DFT-r2SCAN run on orthorhombic Pb₂SnS₃(100) surface [No. 71], film 8.3 angstroms in thickness finished: electron affinity (EA) = 3.25 eV
DFT (LDA) run on D019 Mn₃Ga, Hf incorporated on the Mn sublattice (Hf_{Mn}), 1 in every 18 substituted (remark: not the ground state; doubtful: it includes the strain energy of another functional's geometry) finished: substitution energy = -4.89 eV
DFT (LDA) run on tetragonal Ta₂NbRu₂Cu(110) surface [No. 99], film 6.4 angstroms in thickness finished: electron work function = 4.36 eV
TM run on YS2 [P21/c], (001) surface, 15.4 Å film finished: ionization energy = 5.20 eV
DFT-r2SCAN run on hexagonal Mg₂MnNi₃(101̄0) surface [No. 194], film 8.4 angstroms in thickness finished: magnetic moment per atom = 0.76 μB/atom
DFT-HSE06 run on LuFe4Ge2 [P42/mnm] finished: density of states N(E) averaged over approximately EF ± 0.4 eV = 0.415 states/eV per atom, spin polarization around the Fermi energy = -27.54 %, highest spin magnetic moment among all atomic sites = 2.840 μB; vs lab value: ordered moment 0.44 μB (for Fe, in the low-temperature orthorhombic phase, by neutron diffraction)
r2SCAN+D3(BJ)-ATM+SOC run on trigonal HfNbPtS₆ [No. 156], neutral S vacancy (V_{S}) (site 3 of 6), 36-atom simulation cell finished: density of states N(E) averaged over approximately EF ± 0.4 eV = 0.181 states/eV per atom
MACE-MPA-0 (machine-learned potential) run on orthorhombic HfCoAl₂ [No. 63] (remark: without LO-TO splitting) finished: maximum zone-center phonon frequency (no LO-TO splitting) = 374 1/cm
PET-OMat-S (machine-learned potential) run on tetragonal Ba₂Bi [No. 139], neutral Bi vacancy (V_{Bi}), supercell of 30 atoms, under bismuth-rich conditions finished: formation energy = 2.97 eV
DFT-PBEsol run on InGaN2, (100) film, about 8 Å thick ({11-20} on the underlying hexagonal axes) finished: electron affinity (EA) = 4.77 eV
TM run on tetragonal ordered Ga₀.₆Al₀.₄As(100) surface [No. 119], film 6.0 angstroms in thickness (remark: doubtful: it includes the strain energy of another functional's geometry) finished: surface energy γ = 0.82 J/m^2
DFT-PBEsol run on tetragonal ordered BaMg₀.₅Zn₁.₅Al₂ [No. 115], neutral Al self-interstitial (Alᵢ), 30-site supercell, all Δμ = 0 relative to the elemental phases finished: formation energy = 0.27 eV
PET-OMat-S (machine-learned potential) run on orthorhombic GaAlBN₃ [No. 36], neutral B self-interstitial (Bᵢ), 24-site supercell, all Δμ = 0 relative to the elemental phases finished: formation energy = 3.97 eV
DFT-r2SCAN run on Ag2SnSb [P21/m], neutral Sn-on-Ag antisite (site 2 of 2), 32-atom cell finished: mean outward displacement of first-shell atoms from the defect site = 0.135 Å, largest host-atom relaxation distance = 0.235 Å
r2SCAN+D3(BJ)-ATM run on tetragonal VIr₂(001) surface [No. 141], film 17.3 angstroms in thickness finished: density of states N(E) averaged over approximately EF ± 0.2 eV = 0.762 states/eV per atom, spin polarization around the Fermi energy = 34.50 %, highest spin magnetic moment among all atomic sites = 1.135 μB
DFT-PBEsol run on tetragonal ZrV₂B₂(100) surface [No. 139], film 8.5 angstroms in thickness finished: surface energy γ = 3.35 J/m^2
optB88-vdW run on monoclinic PdNb₂S₆ [No. 12], neutral S vacancy (V_{S}) (site 1 of 3), 27-site supercell, all Δμ = 0 relative to the elemental phases (remark: doubtful: it includes the strain energy of another functional's geometry) finished: formation energy = 2.61 eV
DFT-PBEsol run on Sc2SnN, (11-20) film, about 10 Å thick (on the ordered crystal's own axes), with Al for the outermost Sc finished: density of states N(E) averaged over approximately EF ± 0.2 eV = 0.373 states/eV per atom
DFT-r2SCAN run on orthorhombic Sc₂Ir₅B₄ [No. 69], neutral Ir vacancy (V_{Ir}) (site 2 of 3), 33-site supercell, all Δμ = 0 relative to the elemental phases finished: formation energy = 2.57 eV
r2SCAN+SOC run on HfZrN2 [P-6m2], Ta substituting for Hf, 12.5% Ta finished: density of states N(E) averaged over approximately EF ± 0.4 eV = 0.255 states/eV per atom
DFT-HSE06 run on RbIrPoO6 [P312] finished: average volume per atom = 17.8 Å³/atom
DFT-r2SCAN run on monoclinic ZnN₆ [No. 5], neutral N vacancy (V_{N}) (site 6 of 8), 42-atom simulation cell finished: cell spin magnetic moment = 1 μB, highest spin magnetic moment among all atomic sites = 0.197 μB
DFT-HSE06 run on LaMnFeSi2 [I-4m2], (100) surface, 4.0 Å film finished: electron work function = 3.37 eV
optPBE-vdW run on rhombohedral Co₃PtPd(112̄0) surface [No. 160], film 5.3 angstroms in thickness finished: magnetic moment per atom = 1.23 μB/atom
DFT-HSE06 run on trigonal Ba₃CaRu₂O₉ [No. 164], Cu incorporated on the Ru sublattice (Cu_{Ru}), x_Cu = 16.7% finished: spin polarization around the Fermi energy = 96.04 %, cell spin magnetic moment = 3 μB, highest spin magnetic moment among all atomic sites = 1.699 μB
PET-OMat-S (machine-learned potential) run on tetragonal CaIn₆Ga [No. 123], neutral antisite Ca on the Ga sublattice (Ca_{Ga}), 32-site supercell, all Δμ = 0 relative to the elemental phases finished: formation energy = -1.22 eV
DFT-r2SCAN run on In6Al2P5As3 [P1], neutral As vacancy (next to 1 Al and 3 In), 32-atom cell finished: computed largest gap near EF = 0.675 eV, computed electronic gap between occupied and empty levels = 0.000 eV
DFT-PBEsol run on LaAg2Zn [R-3m], (10-10) surface, 7.9 Å film finished: density of states N(E) averaged over approximately EF ± 0.2 eV = 0.739 states/eV per atom
DFT-HSE06 run on trigonal W₂MoSiC₄ [No. 156], neutral C vacancy (V_{C}) (next to 1 Mo and 3 Si), 32-atom simulation cell finished: density of states N(E) averaged over approximately EF ± 0.4 eV = 0.349 states/eV per atom
DFT-r2SCAN run on triclinic InGeBr₃ [No. 2], neutral Ge vacancy (V_{Ge}), 30-site supercell, all Δμ = 0 relative to the elemental phases (remark: doubtful: it includes the strain energy of another functional's geometry) finished: formation energy = -0.89 eV
PET-OMat-S (machine-learned potential) run on tetragonal Nb₂Pd₉Bi [No. 123], neutral Pd vacancy (V_{Pd}) (site 4 of 4), 24-site supercell, all Δμ = 0 relative to the elemental phases finished: formation energy = 1.35 eV
r2SCAN+SOC run on triclinic Ru₂Al₁₁Pb [No. 1], far configuration (remark: doubtful: the average over energy may be far from the value at the Fermi level itself, and can even change the other way) finished: density of states N(E) averaged over approximately EF ± 0.4 eV = 0.279 states/eV per atom